First-principles data

PET-MAD-S 1.6+D3(BJ) (machine-learned potential) run on HgMg5O6 (Amm2, No. 38) (remark: without LO-TO splitting) finished: highest-frequency Γ mode without LO–TO splitting = 648 cm^-1
PBEsol run on Co6TiZr2Sc3 (Cmmm, No. 65), under biaxial strain of +2.4% in the (001) plane (remark: without LO-TO splitting) finished: highest-frequency Γ mode without LO–TO splitting = 287 cm^-1
HSE06 run on YInS2 (R-3m), on the lattice of ScInS2 (remark: without LO-TO splitting) finished: highest-frequency Γ mode without LO–TO splitting = 296 cm^-1
PET-OMAD-S (machine-learned potential) run on Cu3In (Pm-3m) (remark: without LO-TO splitting) finished: highest-frequency Γ mode without LO–TO splitting = 200 cm^-1
r2SCAN run on Pb2CuAs3 (Cc, No. 9) (remark: without LO-TO splitting) finished: highest-frequency Γ mode without LO–TO splitting = 233 cm^-1
PBEsol run on ZnPbBi2 (I-42d), on the lattice of ZnSnBi2 (remark: without LO-TO splitting) finished: highest-frequency Γ mode without LO–TO splitting = 183 cm^-1
LDA run on Mg2Si (Fm-3m, No. 225), under uniaxial strain of +2.4% in the [001] direction, other dimensions fixed (remark: without LO-TO splitting) finished: highest-frequency Γ mode without LO–TO splitting = 279 cm^-1; vs observed: unstrained Mg2Si (Fm-3m): highest zone-centre phonon 267 cm⁻¹ (at 300 K)
HSE06 run on CdScLaMg (F-43m, No. 216), +2% [100] uniaxial strain (remark: without LO-TO splitting) finished: highest-frequency Γ mode without LO–TO splitting = 215 cm^-1
r2SCAN run on Ga2NiRh3 (P-3m1, No. 164), +0.75% shear, axes [0001] and [11-20] (remark: without LO-TO splitting) finished: highest-frequency Γ mode without LO–TO splitting = 244 cm^-1
PBEsol run on Ag2Zn2Ca (I4/mmm, No. 139) (remark: without LO-TO splitting) finished: highest-frequency Γ mode without LO–TO splitting = 217 cm^-1
PBEsol run on SrAg2SiS4 (I222) (remark: without LO-TO splitting) finished: highest-frequency Γ mode without LO–TO splitting = 508 cm^-1
r2SCAN run on CsY2TlSe4 (P-6m2), +1% uniaxial strain along [0001], other dimensions held (remark: without LO-TO splitting) finished: highest-frequency Γ mode without LO–TO splitting = 228 cm^-1